First-principles data

formula, symmetry, method, result, experimental value
orthorhombic Hf2Ti3Zn3, "Pmmm, No. 47", r2SCAN, Fermi-level density of states 0.61 per eV per atom, -
rhombohedral Fr3Rb2AuSb2, "R-3m, No. 166", r2SCAN+rVV10, energy above the convex hull 0.0 meV atom⁻¹; crystallographic density Dx 6.16 g/cm^3; formation energy E_f calculated with spin–orbit coupling (SOC) -0.583 eV atom⁻¹, -
orthorhombic Na3PuO4, "Cmmm, No. 65", r2SCAN+U, volume per atom 13.3 Å^3/atom, "Na3PuO4 (Fmmm): volume = 13.32 Å³/atom (298 K, diffraction)"
tetragonal TaNiPd2, "I4/mmm, No. 139", r2SCAN, tantalum 5d occupation number per atom 3.8; DOS-weighted average of E − EF over occupied Ta 5d states -3.20 eV; nickel 3d occupation number per atom 8.9; DOS-weighted average of E − EF over occupied Ni 3d states -1.71 eV; palladium 4d occupation number per atom 9.2; DOS-weighted average of E − EF over occupied Pd 4d states -3.88 eV, -